Task: estimate the GLLB-SC result for B2NP in I-42d (+0.5% biaxial strain in the (110) plane).
Answer: directionally averaged hole effective mass (harmonic mean) 1.355 m_e

Task: estimate the GLLB-SC result for trigonal AlInN2 in P3m1.
Answer: directionally averaged hole effective mass (harmonic mean) 0.551 m_e

Q: What does DFT-LDA give for α-quartz SiO2 in P3221 (remark: doubtful)?
A: The directionally averaged hole effective mass (harmonic mean) is 3.060 m_e.

Q: What does r2SCAN meta-GGA give for tetragonal SnSiO4 in I-4 (uniaxial strain ∥ [001]: -3.6%, transverse dimensions constant) (remark: doubtful)?
A: The directionally averaged hole effective mass (harmonic mean) is 4.021 m_e.

Q: What does GLLB-SC give for wurtzite ZnS in P63mc (+2% (0001) biaxial strain)?
A: The directionally averaged hole effective mass (harmonic mean) is 0.459 m_e.
In the lab, unstrained ZnS (P63mc) shows a hole mass of 1.4 m_e (along c, top).

Task: estimate the DFT-LDA result for matlockite (PbFCl) in P4/nmm (remark: doubtful).
Answer: directionally averaged hole effective mass (harmonic mean) 1.535 m_e

Q: What does DFT-LDA give for scheelite-type SrMoO4 in I41/a (remark: doubtful)?
A: The directionally averaged hole effective mass (harmonic mean) is 2.250 m_e.

Q: What does WC give for ScInN2 in P-4m2?
A: The directionally averaged hole effective mass (harmonic mean) is 1.085 m_e.